Computed values

With r²SCAN, we obtain for α-Y₂Si₂O₇ in P-1 (+1% strain applied along the [001] axis) a volume per atom of 12.0 Å³ per atom. Experimentally, unstrained Y2Si2O7 (P-1) has a volume of 11.89 Å³/atom (diffraction).
Calculations on Ca₂GeS₄ in P2₁/m (+2.4% strain applied along the [001] axis) with r²SCAN yield a volume per atom of 23.3 Å³ per atom.
Calculations on cesium rubidium osmium oxide (CsRbOsO₄) in C2 with PBEsol yield a volume per atom of 26.2 Å³ per atom.
Calculations on 1T-TaTe₂ in P-3m1 with rev-vdW-DF2 yield a volume per atom of 26.8 Å³ per atom. Experiment gives TaTe2 (C2/m) a volume of 26.32 Å³/atom (diffraction).
With N12, we obtain for In₆PN₂Sb₃ in Cm a volume per atom of 26.1 Å³ per atom.
With r²SCAN, we obtain for intermetallic UFe₂In in Fm-3m (remark: doubtful) a volume per atom of 17.6 Å³ per atom.
Calculations on chromium platinum rhodium phosphide (CrPt₄RhP) in P4/mmm with BEEF-vdW yield a volume per atom of 15.3 Å³ per atom.
Calculations on Ruddlesden-Popper Ba2SnO4 in I4/mmm with mBEEF yield a volume per atom of 16.6 Å³ per atom. As measured, Ba2SnO4 (I4/mmm) has a volume of 16.17 Å³/atom (diffraction).
With optB88-vdW, we obtain for half-Heusler BiNiY ((001) in-plane biaxial strain of -1%) a volume per atom of 22.3 Å³ per atom.
Calculations on strontium ruthenium germanide (SrRu₂Ge₂) in I4/mmm with r²SCAN yield a volume per atom of 19.3 Å³ per atom.
Calculations on intermetallic Nb₇Ni in R-3m (+1% strain applied along the [11-20] axis) with PBEsol yield a volume per atom of 16.7 Å³ per atom.
With MACE-MPA-0 (machine-learned potential), we obtain for plutonium oxide (PuO) in R-3m (+0.8% strain applied along the [1-100] axis) a volume per atom of 15.3 Å³ per atom.
Calculations on ordered Ti₄Mo₀.₅W₀.₅Ir₃ in I4/mmm with PBEsol yield a volume per atom of 14.8 Å³ per atom.
With HSE06, we obtain for potassium chromium selenide (K₂CrSe₂) in Ibam (remark: not the ground state; doubtful: it relaxed to a cell whose proportions differ from the given one's by over 8%) a volume per atom of 31.5 Å³ per atom.
Calculations on intermetallic BaAgCuPb₂ in P4/nmm with r²SCAN yield a volume per atom of 26.7 Å³ per atom.
With PET-OMat-S (machine-learned potential), we obtain for magnesium nickel telluride (MgNi₂Te₃) in P6₃22 ((0001) in-plane biaxial strain of +1.6%) a volume per atom of 21.4 Å³ per atom.
With r2SCAN+D3(BJ), we obtain for ordered In₀.₇₅Ga₀.₂₅Te₀.₂₅Se₀.₅S₀.₂₅ in Cm (50% unlike-species pairs, Cm ordering) a volume per atom of 29.2 Å³ per atom.
Calculations on intermetallic Sc₃CuAu in P2/m with HSE06 yield a volume per atom of 21.1 Å³ per atom.
With PET-OMat-S (machine-learned potential), we obtain for intermetallic ScTaMoIr in F-43m a volume per atom of 16.7 Å³ per atom.
With LDA, we obtain for intermetallic Mn₈Cr in I4/mmm (remark: doubtful) a volume per atom of 10.2 Å³ per atom.
With PBEsol, we obtain for intermetallic Ti₂Mg₃Al₃ in Pmmm a volume per atom of 17.3 Å³ per atom.
With SCAN+rVV10, we obtain for BTe in P-3m1 a volume per atom of 21.1 Å³ per atom.
With PBEsol, we obtain for Mn3CP in Cmcm a volume per atom of 10.2 Å³ per atom.
Calculations on HgCuLiSiS₄ in I-4 with HSE12s yield a volume per atom of 20.0 Å³ per atom.